{"compound": "CuCdGe3As5", "space_group": "P1, #1", "method": "r2SCAN+rVV10", "net spin moment [μ_B/atom]": 0.00}
{"compound": "Na3Li3Lu4O9(0001)", "space_group": "R3m, #160", "method": "r²SCAN", "γ_surf [J m-2]": 0.31}
{"compound": "Ca2ZrN2", "space_group": "R-3m", "method": "r2SCAN+rVV10, for the best-conducting or the mean polarisation", "lowest plasmon energy for the most conductive or the average polarisation [eV]": 2.17}
{"compound": "HgIn4P4S", "space_group": "R3m, #160", "method": "phonons at Γ and the response to a field (r2SCAN+rVV10)", "εs (AMSET input)": 14.4, "effective polar optical phonon energy [meV]": 20}
{"compound": "BaGe", "space_group": "Cmcm", "method": "r²SCAN", "mass density [g/cm3]": 5.27, "cohesive energy [eV/atom]": 3.68, "D(EF) [per eV per atom]": 0.226}
{"compound": "KBa2V4Si2N11", "space_group": "P4bm, #100", "method": "r²SCAN", "average volume per atom [Å³ per atom]": 14.5}
{"compound": "Be4B6O12S", "space_group": "R3c, #161", "method": "r²SCAN", "enthalpy of formation [eV/atom]": -2.52}
{"compound": "Sr5Ge2N6", "space_group": "C2/c", "method": "HSE", "average volume per atom [Å³ per atom]": 17.3}
{"compound": "β-cristobalite-type germanium oxide", "space_group": "I-42d, #122", "method": "G0W0 with spin-orbit coupling", "calculated band gap [eV]": 7.29, "lab value": "GeO2 (rutile, P42/mnm): band gap 4.68 eV (10 K, optical absorption)"}
{"compound": "dititanium carbide (Ti2C)", "space_group": "P4_2/mnm, #136", "method": "r²SCAN", "net spin moment [μ_B/atom]": 0.00}
{"compound": "Ni3PtZn4", "space_group": "P4/mmm, #123", "method": "r²SCAN", "mass density [g/cm3]": 10.73, "decomposition energy (negative if stable) [meV per atom]": 20, "cohesive energy [eV/atom]": 3.52, "D(EF) [per eV per atom]": 0.29}
{"compound": "Hf2BeB", "space_group": "Amm2, #38", "method": "r²SCAN", "enthalpy of formation [eV/atom]": -0.46}
{"compound": "CsNaPdP2", "space_group": "Cmcm, #63", "method": "TASK", "excess of the minimum direct energy gap over Eg (DFT, TASK functional) [eV]": 0.13}
{"compound": "Ag2InAlO4(10-10)", "space_group": "P-3m1, #164", "method": "r²SCAN", "IP [eV]": 5.51}
{"compound": "vanadium monoxide (VO)", "space_group": "Pmmn, #59", "system": "temperature: 300, mass of: O, mass: 4.0", "method": "Boltzmann equation in r2SCAN+U, with O's mass set to 4", "remark": "without scattering by spins", "average lattice thermal conductivity at 300 K (BTE, r2SCAN+U) with the atomic mass of one element changed [W/(m K)]": 122.01, "largest eigenvalue of the κl tensor at 300 K (Peierls–Boltzmann equation, r2SCAN+U, mass of one species rescaled) [W/(m K)]": 152.63, "lowest directional κL at 300 K (r2SCAN+U, phonon BTE, one element's mass altered) [W/(m K)]": 92.04, "max/min anisotropy of κ_lat at 300 K from the r2SCAN+U phonon BTE with mass substitution on one element": 1.66, "directionally averaged lattice thermal conductivity of the isotopically pure crystal at 300 K from the Boltzmann transport equation using r²SCAN+U, with an altered atomic mass for one element [W/(m K)]": 122.19, "κL along a at 300 K (r2SCAN+U BTE, one element's mass changed) [W/(m K)]": 152.63}
{"compound": "V13O16", "space_group": "I-43m, #217", "method": "r²SCAN", "average volume per atom [Å³ per atom]": 10.2}
{"compound": "BaPbLa2Ga2O8", "space_group": "P2/m, #10", "method": "HSE", "calculated Eg^dir [eV]": 3.74, "bandgap calculated with spin–orbit coupling (SOC) [eV]": 3.34}
{"compound": "Na4GaVO4", "space_group": "R-3m", "method": "r²SCAN", "energy width ΔE of the transparent range above the lowest plasmon resonance [eV]": 0.95, "C*ab": 52, "L* value": 68, "a*": 12, "b* (yellowness/blueness)": 51, "lowest principal plasma energy [eV]": 0.13}
{"compound": "Mn2PdO6", "space_group": "Pbcn, #60", "method": "r2SCAN+U", "average volume per atom [Å³ per atom]": 9.6}
{"compound": "zinc blende ZnS", "space_group": "F-43m, #216", "system": "temperature: 300", "method": "GGA-PBEsol", "κL in the highest-conductivity direction (BTE, PBEsol, 300 K) [W/(m K)]": 40.98, "orientation-averaged κph at 300 K with all elements monoisotopic, from PBEsol Boltzmann transport [W/(m K)]": 47.34, "proportion of heat-carrying phonon scattering caused by 4-phonon interactions at 300 K (Peierls-Boltzmann equation, DFT-PBEsol) [%]": 26.3, "PBEsol BTE phonon MFP at 50% thermal conductivity accumulation at 300 K [nm]": 373.2, "phonon thermal conductivity in the a direction at 300 K from the BTE with PBEsol force constants [W/(m K)]": 40.98, "BTE-calculated LTC parallel to the b axis at 300 K using the PBEsol functional [W/(m K)]": 40.98, "lab value": "thermal conductivity 18.6 W/(m K) (polycrystal, 99.99% dense, 300 K, steady-state longitudinal heat flow)"}
{"compound": "Rb2InGaTe4", "space_group": "I-42m, #121", "system": "temperature: 600, bands: hse06, carriers: electrons, doping: 19", "method": "strained cells' levels (r2SCAN, without spin-orbit coupling)", "deformation potential Ξ of the conduction band [eV]": 1.5}
{"compound": "layered lithium niobite", "method": "r2SCAN+rVV10", "mass density [g/cm3]": 5.80, "cohesive energy [eV/atom]": 6.18}
{"compound": "Cu2Pa4O11", "space_group": "C222_1, #20", "method": "r2SCAN+U", "average volume per atom [Å³ per atom]": 16.1}
{"compound": "Li3Cu3As2S8", "space_group": "P-4, #81", "method": "r²SCAN", "bulk elastic modulus [GPa]": 54}